Computed values

[DFT-r2SCAN] Al5 N9 Sn7 Ti18 (P1): calculated Eg = 0.00 eV
[r2SCAN0] Cu1 O32 Sr15 (C2/m) (remark: the magnetic order is undecided): net magnetic moment μ = 0.02 μB per atom
[DFT-r2SCAN] Ir5Ge3 (R-3m), (0001) surface: surface energy = 1.71 J/m^2
[DFT-HSE06] I1 O3 Rb1 (R3m): calculated Eg = 3.97 eV; vs lab value: band gap = 4.0 eV (powder)
[r2SCAN+rVV10] Ag1 Ga5 S8 (P-42m): mass per unit volume = 3.96 g/cm³, formation energy with respect to competing phases = 6 meV per atom, E_coh = 3.82 eV per atom
[DFT-r2SCAN] Ag4 As6 Hg1 O24 Pb1 Zn4 (C2): formation energy from the elements = -1.20 eV per atom
[vdW-DF3-opt2] Cs1 Cu2 Sb1 (P4212): calculated Eg = 0.00 eV
[DFT-r2SCAN] Mg1 Nb2 O5 (Cmcm): mass per unit volume = 4.80 g/cm³, formation energy with respect to competing phases = 140 meV per atom, E_coh = 6.34 eV per atom
[DFT-r2SCAN] Ca1 Mn1 O5 Si1 (C2/c), V_O⁰ defect: change in net magnetic moment per vacancy = 0.00 Bohr magnetons
[r2SCAN+rVV10] Hg1 S4 Zn3 (P-43m): compression modulus = 76 GPa
[r2SCAN+U] O24 Pt1 Ti11 (Pmm2): volume per atom = 11.6 Å3/atom
[HSE06 with spin-orbit coupling] B5 Ba10 Cu1 N12 (P4/mmm): calculated Eg = 1.80 eV
[DFT-r2SCAN] Ge1 Mn1 Pa1 (Pnma): formation energy from the elements = -0.43 eV per atom
[DFT-r2SCAN] NaDyTi2O6 (Pmn21): formation energy from the elements = -3.33 eV per atom
[DFT-r2SCAN] Co9 Ga8 Sn2 (P4/mmm), (001) face: surface energy = 0.48 J/m^2
[DFT-r2SCAN] Al3 Sc2 W1 (P4/mmm), (111) face: surface energy = 1.54 J/m^2
[DFT-r2SCAN] N1 S2 Ti2 (P-3m1): compression modulus = 54 GPa
[DFT-r2SCAN] Ba3 Ca1 Mg1 N6 Si2 (Fdd2): G = 33 GPa, modulus of elasticity = 87 GPa
[r2SCAN+rVV10] Fr2CaAt4 (I4/mmm): net magnetic moment μ = 0.00 μB per atom
[DFT-HSE06] O3 Ti2 (Immm): formation energy from the elements = -3.09 eV per atom; vs lab value: O3 Ti2 (II): formation enthalpy = -367 kcal/mol, or -3.18 eV/atom (298 K)
[DFT-r2SCAN] NaCa12Sn4SbTe18 (P4mm): formation energy from the elements = -1.38 eV per atom
[DFT-r2SCAN] Ga1 Nb3 O9 (Pc): mass per unit volume = 5.37 g/cm³, E_coh = 6.33 eV per atom
[DFT-r2SCAN] Al1 Fe2 W8 (P4/nmm): formation energy from the elements = 0.00 eV per atom
[DFT-r2SCAN] N3 Nb2 (P42/nmc), (112) face: surface energy = 1.75 J/m^2
[DFT-r2SCAN] B12 Ba2 Cu1 K1 Se2 (C2221), (100) face: E_vac − E_VBM = 4.44 eV
[r2SCAN+rVV10] N12 Pb4 Sr11 W3 (R3): mass per unit volume = 6.34 g/cm³, formation energy with respect to competing phases = 163 meV per atom, E_coh = 4.80 eV per atom
[DFT-r2SCAN] Ir3 P2 Rh1 (I41md): net magnetic moment μ = 0.00 μB per atom
[DFT-r2SCAN] Ba3 Fe1 N3 (P63/m), V_N⁰ defect, N-rich conditions: formation enthalpy = 2.50 eV
[DFT-r2SCAN] Fe1 Pd1 (P4/nmm), (101) face: work function = 4.36 eV
[the study of doping limits (r2SCAN+rVV10, against HSE06's band edges)] Mo5 O2 S8 (Cmcm): EC − EF at the n-type doping limit = -0.94 eV
[DFT-r2SCAN] Ba1 H6 Ir1 La1 Te1 (P2/m): net magnetic moment μ = 0.00 μB per atom
[DFT-HSE06] Bi1 Nb1 O4 (Pnna): calculated Eg = 4.43 eV; vs lab value: optical gap = 3.08 eV (at an unstated temperature, by diffuse reflectance, on a polycrystal)